Calculated properties

Q: What does HSE06 give for B1 Ga1 N2 (space group P3m1, no. 156) (+2% biaxial strain in the (0001) plane, other dimensions held)?
A: The computed bandgap energy is 4.7 eV.

Task: estimate the HSE06 result for ordered CdSe<sub>0.125</sub>Te<sub>0.875</sub> (space group Fmm2, no. 42).
Answer: computed bandgap energy 1.5 eV

Task: estimate the PBEsol result for Ag1 Bi2 Pb1 Te4 (space group P2/m, no. 10) (at 2 GPa).
Answer: computed bandgap energy 0.0 eV

Q: What does r2SCAN give for Al3 Co3 Ni2 Ti2 (space group P4mm, no. 99) (at 6 GPa)?
A: The computed bandgap energy is 0.0 eV.

Q: What does LDA give for Sc6AsN5 (space group P31m) (-0.5% biaxial strain in the (0001) plane)?
A: The computed bandgap energy is 1.7 eV.

Q: What does HSE06 give for B1 Pt6 Sc2 (space group Fm-3m, no. 225) (on the lattice of Sc2Ni6B)?
A: The computed bandgap energy is 0.0 eV.

When unstrained B1 Cr1 (orthorhombic, Bf type, Cmcm) is measured, the band gap is 0 eV (metallic, no gap).
Task: estimate the PBEsol result for B1 Cr1 (space group Cmcm, no. 63) (+1.5% shear strain between [001] and [010]).
Answer: computed bandgap energy 0.0 eV

Q: What does HSE06 give for Cs1 F6 K1 Rh1 (space group P3m1, no. 156) (+1.5% shear strain between [0001] and [1-100])?
A: The computed bandgap energy is 2.2 eV.

Task: estimate the LDA result for Pb1 S2 Se2 W1 (space group C2/m, no. 12).
Answer: computed bandgap energy 0.0 eV

When Mg0.25Zn0.75O (alloy, P63mc) is measured, the band gap is 3.83 eV (film, optical absorption).
Q: What does PBEsol give for ordered Mg<sub>0.25</sub>Zn<sub>0.75</sub>O (space group Pm, no. 6) (+1.5% uniaxial strain along [001])?
A: The computed bandgap energy is 1.2 eV.

In the lab, unstrained P1 Ta1 (I41md) shows a band gap of 0 eV (metallic, no gap).
Q: What does r2SCAN+rVV10 give for P1 Ta1 (space group I4<sub>1</sub>md, no. 109) (+1% uniaxial strain along [001])?
A: The computed bandgap energy is 0.0 eV.

Task: estimate the HSE06 result for Cr1 Rb1 Se4 Sn1 (space group P1, no. 1).
Answer: computed bandgap energy 0.7 eV

Task: estimate the SCAN+rVV10 result for Cl3 K1 Ni1 (space group Pm-3m, no. 221) (remark: not the ground state; doubtful).
Answer: computed bandgap energy 0.0 eV

Task: estimate the HSE06 result for Ba1 O6 Pb1 Ti2 (space group Amm2, no. 38) (at 5 GPa).
Answer: computed bandgap energy 3.3 eV

Experimentally, unstrained MoC (NaCl type, Fm-3m) has a band gap of 0 eV (a metal, no gap).
Q: What does HISS give for γ-MoC (-0.75% biaxial strain in the (0001) plane)?
A: The computed bandgap energy is 0.0 eV.

Task: estimate the HSE06 result for Ge5 Pb1 (space group P2<sub>1</sub>/m, no. 11).
Answer: computed bandgap energy 0.0 eV